Simulation summary

- ScZrRhCu (space group F-43m), +2.25% biaxial strain in the (001) plane: LDA (VWN) DOS within ~0.2 eV of E_F 0.785 states/eV per atom, average band velocity magnitude at E_F 3.733 10⁵ m/s
- PtPbO4 (space group #109): r²SCAN-L mean atomic volume 12.7 Å³/atom
- BiSnIn2Cu (space group #156): HSE06 hybrid DFT computed electronic band gap 0.00 eV
- V2CSn MAX phase (space group #194): PET-OMat-S (machine-learned potential) bulk elastic modulus 137 GPa
- HfMg6O8 (space group #225): WC (remark: doubtful: it includes the strain energy of another functional's geometry) formation energy -3.01 eV atom⁻¹
- SrRuP (space group P4/nmm): SevenNet-0 (machine-learned potential) Voigt–Reuss–Hill shear modulus 16.92 GPa, aggregate Young's modulus Y (VRH) 44.48 GPa, elastic constant C11 119.1 GPa, elastic constant C12 59.84 GPa, elastic constant C13 12.17 GPa, elastic constant C33 36.31 GPa
- IrPbLiH6 (space group #216): GGA-PBEsol (remark: without LO-TO splitting) top zone-centre optical mode 1981 cm^-1
- TiGeO4 (space group #26): r2SCAN meta-GGA formation energy -2.50 eV atom⁻¹
- alpha-GeTe (space group #160), +1% biaxial strain in the (0001) plane: mBEEF (remark: doubtful: the cell may not be fully relaxed) total energy per atom referenced to zero strain 7.236 meV per atom, average of the two in-plane principal stresses (tension taken as positive) 0.460 GPa
- W7Cr2V3 (space group #71), +3.6% biaxial strain in the (100) plane: rev-vdW-DF2 DOS within ~0.4 eV of E_F 0.580 states/eV per atom
- SiSn (space group #53): r2SCAN meta-GGA (remark: without LO-TO splitting) top zone-centre optical mode 463 cm^-1
- IF5 (space group Cmc21): PET-OMAD-S+D3(BJ) (machine-learned potential) (remark: doubtful: it relaxed to a cell whose proportions differ from the given one's by over 8%) mean atomic volume 16.8 Å³/atom [experiment: IF5 (C2/c): volume 15.91 Å³/atom (diffraction)]
- Cu2YMg2 (space group #139): GGA-PBEsol lowest optical-branch frequency at the BZ center (negative for an imaginary mode) 114.5 cm^-1
- Ba2LaTaO6 (space group R-3): PET-OMat-S (machine-learned potential) mean atomic volume 16.6 Å³/atom
- Mg2SnPbS2Se2 (space group Cm), -2% uniaxial strain along [001]: PBE0-1/3 computed electronic band gap 2.53 eV
- Mg6SSe2Te3 (space group #6), +2.4% biaxial strain in the (100) plane, other dimensions held: r2SCAN meta-GGA total energy per atom referenced to zero strain 10.08 meV per atom, average of the two in-plane principal stresses (tension taken as positive) 2.205 GPa
- Zn4SSeTe2 (space group Cm), +3% uniaxial strain along [010], other dimensions held: DD-r²SCANH computed electronic band gap 1.54 eV
- YBaTe2F (space group #123), on the lattice of BaYSe2F: HSE06 hybrid DFT computed direct gap E_g,dir 1.525 eV
- ScNi2Si2 (space group Fmmm): DFT-LDA mean atomic volume 13.2 Å³/atom
- In2TiHf5 (space group #21): GGA-PBEsol formation energy -0.16 eV atom⁻¹
- Pt2Rb3KH4 (space group #115), -1.6% uniaxial strain along [100]: GGA-PBEsol (remark: without LO-TO splitting) top zone-centre optical mode 2007 cm^-1
- Cu2As (space group #225): PET-OMAD-S (machine-learned potential) Voigt–Reuss–Hill shear modulus 26.56 GPa, aggregate Young's modulus Y (VRH) 73.93 GPa, elastic constant C11 136.1 GPa, elastic constant C12 102.5 GPa, elastic constant C44 36.08 GPa, Voigt-Reuss-Hill Poisson ratio ν_VRH 0.392
- ScRhNiGa (space group F-43m): r2SCAN meta-GGA ρ 8.050 g/cm³, average nearest-neighbor distance 2.645 Å, unit-cell edge length a 6.109 Å, mean bond length between the Ga site and its 8 nearest neighbours 2.645 Å
- PtRh3Mo4 (space group #42): SevenNet-l3i5 (machine-learned potential) formation energy -0.26 eV atom⁻¹
- B3P2Sb (space group #44), at 4 GPa: MS-B86bl mean atomic volume 13.3 Å³/atom
- TaNb3P2N2 (space group Cm): HSE06 hybrid DFT computed electronic band gap 0.00 eV
- PbMg2GeAs4 (space group #82): WC (remark: without LO-TO splitting) top zone-centre optical mode 305 cm^-1
- Al3InSbAs3 (space group #6), on the lattice of InGa3SbAs3: r2SCAN meta-GGA (remark: without LO-TO splitting) top zone-centre optical mode 357 cm^-1
- CsTl2BiF6 (space group R3): N12 (remark: doubtful) hole effective mass (harmonic mean over directions) 3.164 mₑ
- InAuTi (space group #216): MS0 conduction-band effective mass 0.68 mₑ
- AlZnSc2 (space group #51): GGA-PBEsol ρ(300 K) 33.0 μΩ cm
- ZnCaAsF (space group #129): PET-OMAD-S (machine-learned potential) Voigt–Reuss–Hill shear modulus 33.25 GPa, aggregate Young's modulus Y (VRH) 84.83 GPa, elastic constant C11 141.0 GPa, elastic constant C12 24.86 GPa, elastic constant C13 39.34 GPa, elastic constant C33 86.62 GPa